Simulation summary

Formula & Symmetry & System & Method & Remark & Result & observed \\
\hline
GaSeTeTl & P4/mbm & - & DFT-PBE & - & hole effective mass mh* harmonically averaged over directions 0.436 m_0 & - \\
CuNi2Sn & Ama2 & +1% biaxial strain in the (001) plane & DFT-PBE & - & mean atomic volume 13.7 A^3/atom & unstrained CuNi2Sn (Fm-3m): volume = 13.05 Å³/atom (diffraction) \\
MoNTi & I-4m2 & -1% uniaxial strain along [001] & DFT-PBEsol & - & electronic density of states near the Fermi level (within about 0.2 eV) 0.537 states/eV per atom; energy difference ΔE with respect to the unstrained lattice 0.889 meV atom⁻¹; tension-positive uniaxial stress -2.287 GPa & - \\
Co9MoTa2 & R3m & - & EAM (force field) & - & bulk elastic modulus 195 GPa & - \\
NiSi2 & I4/mcm & - & DFT-PBEsol & - & electronic density of states near the Fermi level (within about 0.2 eV) 0.301 states/eV per atom & - \\
Au2GeS3 & Fdd2 & - & PBE0@PBE & - & theoretical energy band gap 1.93 eV & - \\
RuPd2Co3Si3 & Amm2 & +2.25% shear strain between [001] and [100] & DFT-r2SCAN & - & electronic density of states near the Fermi level (within about 0.2 eV) 0.469 states/eV per atom; spin polarisation in the vicinity of the Fermi level -18.82 %; largest single-site spin moment (m_max) 1.411 μ_B & - \\
CuPt-ordered GaInP2 & - & +0.75% biaxial strain in the (0001) plane & MACE-MPA-0+D3(BJ) (machine-learned potential) & without LO-TO splitting & highest Γ-point phonon frequency 352 cm⁻¹ & unstrained GaInP2 (alloy, F-43m): highest zone-centre phonon = 372 cm⁻¹ (infrared transmission) \\
Ni3Ru5 & Pmm2 & - & AM05 & - & electronic density of states near the Fermi level (within about 0.2 eV) 1.210 states/eV per atom & - \\
AlIn7N8 & Pm & +1% biaxial strain in the (001) plane & DFT-HSE06 & - & theoretical energy band gap 1.02 eV & - \\
GeSi & Cm & -3% biaxial strain in the (010) plane & DFT-PBEsol & - & mean atomic volume 20.6 A^3/atom & - \\
HfO6Pb2Ti & I4mm & - & DFT-PBEsol & - & lattice parameter a 5.657 Å; unit-cell edge length c 8.205 Å; density 9.319 g/cm^3; mean nearest-neighbor separation 2.056 Å & - \\
Al3Ga2In3N8 & P3m1 & -1.2% uniaxial strain along [11-20] & DFT-PBEsol & - & theoretical smallest direct gap 0.520 eV & - \\
Sb2S3 & - & sheet, +1% biaxial strain in its plane & DFT-HSE06 & - & theoretical smallest direct gap 1.361 eV & - \\
Nb3O8Ta & Cmmm & -1% uniaxial strain along [001] & DFT-PBEsol & - & electronic density of states near the Fermi level (within about 0.4 eV) 0.432 states/eV per atom; energy difference ΔE with respect to the unstrained lattice 1.003 meV atom⁻¹; tension-positive uniaxial stress -2.549 GPa & - \\
Pb3SeTe2 & P-3m1 & on the lattice of Hg3SeTe2 & AM05 & doubtful: so small a gap may close between the k-points & theoretical energy band gap 0.03 eV & - \\